DFT results

PBEsol+U run on ilmenite-type TiNiO3, -1% uniaxial strain parallel to [0001] (remark: not the ground state) finished: largest local magnetic moment (spin contribution) = 1.786 Bohr magnetons [measured: unstrained TiNiO3 (trigonal, R-3): ordered moment 2.2 μB (for Ni, 4.2 K)]
MACE-MPA-0+D3(BJ) (machine-learned potential) run on Sb4Se3 (R-3m) finished: volume per atom = 27.2 A^3/atom
rSCAN run on Rb2AuI (Fm-3m) finished: hole effective mass (harmonic mean over directions) = 0.790 mₑ
HSE06 hybrid DFT run on Hf2Ca3O7 (I4/mmm) finished: mass density = 5.858 g/cm^3, ⟨dNN⟩ = 2.133 Å, a = 4.078 Å, c-axis lattice parameter = 20.09 Å, mean first-shell distance at the Ca site = 2.785 Å
HSE06 hybrid DFT run on MnV2 (I4/mmm), (110) in-plane biaxial strain of -1.5%, no out-of-plane cell relaxation finished: frequency of the lowest Γ-point optical mode (negative values denote imaginary frequencies) = 255.1 1/cm
MACE-MPA-0+D3(BJ) (machine-learned potential) run on ZnBaO2 (P3121), -2.4% uniaxial strain parallel to [0001] finished: strain-induced change in total energy = 2.577 meV/atom, σ (uniaxial, tension positive) = -2.014 GPa
HSE06 hybrid DFT run on AuSrSi (P-6m2) finished: C13 = 43.01 GPa, C33 = 70.72 GPa, C44 = 30.21 GPa, ν_VRH = 0.296, longitudinal acoustic velocity (polycrystalline average) = 3.871 km/s, shear sound speed (polycrystalline) = 2.083 km/s
r2SCAN meta-GGA run on PdNi (R-3m) finished: volume per atom = 13.0 A^3/atom
PBE0 run on HfS2 (R-3m), -0.5% uniaxial strain parallel to [0001] (remark: doubtful: the step to a band edge, which was taken from another method's bands, may not hold here) finished: calculated Eg = 2.69 eV [measured: unstrained HfS2 (P-3m1): band gap 1.96 eV]
HSE06 hybrid DFT run on Sr3ZnIn2 (P4/mmm), on the lattice of Sr3MgIn2 finished: calculated Eg = 0.00 eV
WC run on Pd2K4Te3Se (Cm) finished: calculated Eg = 0.52 eV
DFT (PBEsol) run on CdP2 (P63/mmc) finished: calculated Eg = 0.00 eV [measured: CdP2 (phase not stated): band gap 2.02 eV]
AK13 run on HfSSe (P3m1), biaxial ε∥ = -1.5%, (0001) plane finished: calculated Eg = 1.21 eV
HSE06 hybrid DFT run on BaB2SnO6 (R-3), -1% biaxial strain in the (0001) plane finished: calculated Eg = 5.73 eV
DFT (PBEsol) run on BaSrSbF (P4/nmm) finished: calculated Eg = 0.88 eV
r2SCAN+SOC run on L12 Rh3Nb finished: DOS within ~0.2 eV of EF = 0.526 states/eV per atom
vdW-DF-cx run on ZrCs2Cl6 (P-3m1) finished: volume per atom = 30.0 A^3/atom [measured: ZrCs2Cl6 (Fm-3m): volume 31.50 Å³/atom (diffraction)]
DFT (PBEsol) run on HfZr3C (Pm-3m) finished: orientationally averaged unscreened plasma frequency = 4.125 eV, orientationally averaged ρλ figure of merit = 10.27 10⁻¹⁶ Ω m², ν_VRH = 0.300, longitudinal acoustic velocity (polycrystalline average) = 5.247 km/s, shear sound speed (polycrystalline) = 2.803 km/s, ΘD (elastic) = 349.2 K
PBEsol+SOC run on Ni3Pt6CoFe2 (C2/m) finished: magnetic moment = 1.05 μB per atom
DFT (PBEsol) run on MgCdGe2Bi2As2 (C2) finished: ΔEf = 0.03 eV atom⁻¹
HSE06 hybrid DFT run on ZnTeO4 (P2/c), 12 GPa finished: frequency of the lowest Γ-point optical mode (negative values denote imaginary frequencies) = 139.5 1/cm
DD-r2SCANH run on BiInK2Cl6 (R3) finished: calculated Eg = 4.18 eV
PET-OMAD-S (machine-learned potential) run on V2GaInO8 (C2/m) finished: volume per atom = 12.5 A^3/atom
optPBE-vdW run on AlRh2W (I4/mmm) finished: ρλ figure of merit for basal-plane transport = 7.658 10⁻¹⁶ Ω m², ρλ figure of merit for c-axis transport = 9.577 10⁻¹⁶ Ω m²
SCAN run on AlGaN2 (P3m1) (remark: doubtful: it includes the strain energy of another functional's geometry) finished: ΔE relative to P-4m2 = -5.92 meV/atom
TM run on Al3AgTi2 (Cmmm), biaxial ε∥ = -0.75%, (010) plane finished: DOS within ~0.2 eV of EF = 0.478 states/eV per atom, strain-induced change in total energy = 1.409 meV/atom, avg. in-plane stress (+ = tension) = -1.697 GPa
r2SCAN meta-GGA run on Au2CdSnS3Se (Cm) finished: electron effective mass m* = 0.33 mₑ
r2SCAN meta-GGA run on ZnAu2GeSe4 (I-4) finished: Γ-point frequency of the computational cell's topmost phonon branch = 248.2 1/cm
SevenNet-l3i5 (machine-learned potential) run on NaZnAsO4 (I-4), -1% uniaxial strain along [100] finished: volume per atom = 15.2 A^3/atom
DFT-LDA run on TiRhP (P-62m) (remark: doubtful: it includes the strain energy of another functional's geometry) finished: ΔEf = -1.22 eV atom⁻¹
r2SCAN meta-GGA run on AlSr (Cmcm) finished: ΔEf = -0.22 eV atom⁻¹
DFT (PBEsol) run on Al3In3N2As4 (P3m1) finished: frequency of the lowest Γ-point optical mode (negative values denote imaginary frequencies) = 30.27 1/cm